First-principles data

We ran r2SCAN+D4 on Pb2V2O11Se2 (No. 2) and found that its calculated band gap is 2.63 eV. In the lab, Pb2V2O11Se2 (triclinic) shows a band gap of 2.39 eV.
When AuTeI (No. 14) is calculated with OFR2, the lattice constant a is 7.337 Å, the lattice constant b is 7.723 Å, the lattice constant c is 7.282 Å and the cell angle β is 105.60 degrees. Experimentally, it has a = 7.313, b = 7.624, c = 7.255 Å (crystal structure determination, on the paper's own axes).
We ran LAK on perovskite potassium nickel trifluoride (No. 221) and found that its spin moment of Ni is 1.72 μB. In the lab, it shows an ordered moment of 2.2 μB (perovskite, for Ni).
When diiron phosphide (Fe2P) (No. 189) is calculated with AM05, the bulk modulus is 239 GPa. Experimentally, it has a bulk modulus of 165 GPa (powder).
When HfAu3 (Pmmn) is calculated with r2SCAN0, the lattice constant a is 4.835 Å, the lattice constant b is 6.015 Å and the lattice constant c is 4.891 Å.
We ran HSE06+D3 on tetragonal iron(II) telluride (remark: D3 may have made this false) and found that its volume is 24.1 Å³ per atom. Experimentally, FeTe (P63/mmc) has a volume of 17.67 Å³/atom (diffraction).
When red bronze Mo3KO9 is calculated with r2SCAN+D4, the formation energy is -2.18 eV per atom.
When ferroelectric LiTaO3 (R3c) is calculated with r2SCANh, the calculated band gap is 5.25 eV. Experiment gives it a band gap of 4.7 eV.